First-principles data

Measurements on TaInO4 (P2/c) find a highest zone-centre phonon of 829 cm⁻¹ (powder, Raman scattering). Within r²SCAN, monoclinic TaInO4 (remark: without LO-TO splitting) is found to have a highest zone-center phonon of 820 cm⁻¹.

Y2PdGe (Amm2) was studied in HSE (remark: without LO-TO splitting), where its highest zone-center phonon equals 193 cm⁻¹.

AlNb2C (R-3m) was studied in HSE (remark: without LO-TO splitting), where its highest zone-center phonon equals 674 cm⁻¹.

AgTi2 (I4/mmm) (uniaxial strain ∥ [100]: +1%) was studied in HSE (remark: without LO-TO splitting), where its highest zone-center phonon equals 311 cm⁻¹.

GaNiRhZr (F-43m) was studied in HSE (remark: without LO-TO splitting), where its highest zone-center phonon equals 212 cm⁻¹.

Experiment gives La2O3 (P-3m1) a highest zone-centre phonon of 408 cm⁻¹ (single crystal, Raman spectroscopy). A-La2O3 was studied in r²SCAN (remark: without LO-TO splitting), where its highest zone-center phonon equals 441 cm⁻¹.

Within GFN1-xTB (tight binding), AlGa2P2As (I-4m2) (remark: without LO-TO splitting) is found to have a highest zone-center phonon of 370 cm⁻¹.

Within LDA, AgNb2C (R-3m) (remark: without LO-TO splitting) is found to have a highest zone-center phonon of 689 cm⁻¹.

Within optB88-vdW, RbCN (Pmmn) (remark: without LO-TO splitting) is found to have a highest zone-center phonon of 2081 cm⁻¹.

Within GGA-PBEsol, Pt2TiLaGe2 (P-3m1) (remark: without LO-TO splitting) is found to have a highest zone-center phonon of 229 cm⁻¹.

SrPtZn (P63/mmc) (on the lattice of BaPtZn) was studied in HSE (remark: without LO-TO splitting), where its highest zone-center phonon equals 165 cm⁻¹.

Nb4V (R-3m) was studied in GGA-PBEsol (remark: without LO-TO splitting), where its highest zone-center phonon equals 203 cm⁻¹.

Al2SbAs (P4/mmm) was studied in HSE (remark: without LO-TO splitting), where its highest zone-center phonon equals 256 cm⁻¹.

In6NP4As (R3) (biaxial ε∥ = -2%, (0001) plane) was studied in GGA-PBEsol (remark: without LO-TO splitting), where its highest zone-center phonon equals 476 cm⁻¹.

Zr3Ta2 (Fmmm) was studied in r²SCAN (remark: without LO-TO splitting), where its highest zone-center phonon equals 146 cm⁻¹.

When ZnTe (zinc blende, F-43m) is measured, the highest zone-centre phonon is 177 cm⁻¹ (single crystal, 300 K, off-resonance Raman). ZnTe (P4_2/mnm) was studied in r²SCAN (remark: without LO-TO splitting), where its highest zone-center phonon equals 192 cm⁻¹.

CuCoWTi (Pmmm) (uniaxial strain ∥ [001]: +1%) was studied in r²SCAN (remark: without LO-TO splitting), where its highest zone-center phonon equals 333 cm⁻¹.

InLiTe2 (P-3m1) (+1.5% uniaxial deformation along [11-20], cell otherwise fixed) was studied in LDA (remark: without LO-TO splitting), where its highest zone-center phonon equals 254 cm⁻¹.

InPt2Zn (Pmm2) (under biaxial strain of +1% in the (010) plane, other dimensions fixed) was studied in MACE-MPA-0 (machine-learned potential) (remark: without LO-TO splitting), where its highest zone-center phonon equals 170 cm⁻¹.

Within CHGNet 0.3.0 (machine-learned potential), Cu2NiSc3 (Cmmm) (pressure: 6 GPa) (remark: without LO-TO splitting) is found to have a highest zone-center phonon of 203 cm⁻¹.

ZnHg2Cd2S5 (Cm) was studied in Stillinger-Weber (force field) (remark: without LO-TO splitting), where its highest zone-center phonon equals 426 cm⁻¹.

Within GGA-PBEsol, FeInCu2Se4 (I-42m) (remark: without LO-TO splitting) is found to have a highest zone-center phonon of 268 cm⁻¹.

Within HSE06+D3(BJ), MgSnO3 (P21/m) (-3% biaxial strain in the (001) plane) (remark: without LO-TO splitting) is found to have a highest zone-center phonon of 818 cm⁻¹.

Within PET-OMat-S (machine-learned potential), AuSr2As (R-3m) (remark: without LO-TO splitting) is found to have a highest zone-center phonon of 145 cm⁻¹.